Simulation summary

Formula & Space group & System & Functional & Remark & Result & experimental value \\
\hline
Ga3AlAs2Sb2 & Pmm2 & +1.6% biaxial strain in the (100) plane & HSE06 & - & computed minimum direct energy gap 0.560 eV; strain energy Es 5.519 meV per atom; mean biaxial stress (tension positive) 2.092 GPa & - \\
TaVSn₂ & I4mm & - & HSE06 & - & atomic volume 20.6 Å³ per atom & - \\
CsRbK₂Cd₄As₄ & C2/m & - & optB86b-vdW & doubtful: it includes the strain energy of another functional's geometry & E_f -0.41 eV/atom & - \\
Rb₂NiO₂ & I4/mmm & - & PET-OMat-S (machine-learned potential) & - & atomic volume 23.5 Å³ per atom & volume = 22.82 Å³/atom (diffraction) \\
ZrGaZn₂ & I4/mmm & - & LDA+SOC & - & electronic density of states near the Fermi level (within about 0.2 eV) 0.541 states/eV per atom; average electron speed at the Fermi level 5.574 10⁵ m/s & - \\
LaPdMnGe₂ & I4̄m2 & +2% biaxial strain in the (110) plane, other dimensions held & SevenNet-0 (machine-learned potential) & - & strain energy Es 8.432 meV per atom; mean biaxial stress (tension positive) 3.351 GPa & - \\
MoAs₂ & C2/m & +3% uniaxial strain along [001] & MACE-MPA-0 (machine-learned potential) & - & atomic volume 17.4 Å³ per atom & unstrained MoAs2 (C2): volume = 16.77 Å³/atom (diffraction) \\
La4GaPS2 & P2/m & - & PBEsol & without LO-TO splitting & highest Γ-point phonon frequency 260 cm⁻¹ & - \\
Ba₂SrCaO₄ & P2/m & - & revTPSS & - & computed bandgap 2.35 eV & - \\
CdMgZn2Te4 & I-4 & - & PBEsol & - & lowest Γ-point phonon frequency excluding acoustic modes (imaginary reported as negative) 45.02 cm⁻¹; average high-frequency dielectric constant 7.990; isotropic average of the lattice thermal conductivity tensor at 300 K 6.496 W/m-K; phonon thermal conductivity κph in the plane normal to c at 300 K 6.664 W/m-K; c-axis lattice thermal conductivity at 300 K 6.161 W/m-K; Tr(κL)/3 at 300 K with zero isotopic mass variance 6.625 W/m-K & - \\
LaRhH₆ & R3̄m & - & DD-RSH-CAM & - & computed bandgap 2.76 eV & - \\
n = 2 Ruddlesden–Popper Sr₃Ti₂O₇ & - & -1.6% biaxial strain in the (001) plane & r²SCAN+D3(BJ)-ATM & without LO-TO splitting & highest Γ-point phonon frequency 679 cm⁻¹ & - \\
Ag₆TeSe₆ & R3̄m & - & WC & doubtful: it includes the strain energy of another functional's geometry & E_f 0.05 eV/atom & - \\
CoCuIn₃ & P3m1 & +1% biaxial strain in the (11-20) plane & PBEsol+DMFT & - & computed bandgap 0.00 eV & - \\
Ba₄AlGa₃O₁₀ & Fmm2 & - & PBEsol & doubtful & orientationally averaged effective hole mass (harmonic average) 2.176 m₀ & - \\
TaVTi4Ga2 & I4/mmm & -2% biaxial strain in the (001) plane & r²SCAN+SOC & - & magnetic moment 0.06 μB per atom & - \\
Ca2Ag3AuIn2 & P-4m2 & - & r²SCAN & - & electronic density of states near the Fermi level (within about 0.4 eV) 0.387 states/eV per atom; highest Γ-point phonon frequency of the simulation cell 200.7 cm⁻¹; enthalpy of mixing ΔH_mix from the Fm3̄m end members CaAg₂In and CaAu₂In -4.177 meV per atom & - \\
InAlPAs & P3m1 & at 3 GPa & LDA & - & computed bandgap 1.23 eV & - \\
TiNbRh₂Pt₂Zn₂ & C222 & - & SevenNet-l3i5 (machine-learned potential) & - & G_VRH 53.52 GPa; Young's modulus (Voigt–Reuss–Hill average) 147.4 GPa; polycrystalline Poisson's ratio ν (Hill average) 0.378; longitudinal wave speed cL in a polycrystal 4.774 km s⁻¹; polycrystalline transverse sound velocity 2.118 km s⁻¹; Debye temperature ΘD from the average sound velocity 288.0 K & - \\
LuNi₂B₂C & I4/mmm & +0.5% uniaxial strain along [001] & SCAN+rVV10 & - & electronic density of states near the Fermi level (within about 0.2 eV) 0.492 states/eV per atom; strain energy Es 0.228 meV per atom; applied uniaxial stress (σ > 0 for tension) 1.434 GPa & - \\
SbB3N4 & P-4m2 & - & r²SCAN & - & atomic volume 8.2 Å³ per atom & - \\
MnHfF₆ & Fm3̄m & - & HSE06 & without LO-TO splitting & highest Γ-point phonon frequency 651 cm⁻¹ & - \\
CaMnCr₄Se₈ & F4̄3m & - & B3PW91 & - & computed bandgap 1.70 eV & - \\
KCl₂ & I4/mmm & on the lattice of RbCl2 & PBEsol+D3(BJ) & without LO-TO splitting & highest Γ-point phonon frequency 367 cm⁻¹ & - \\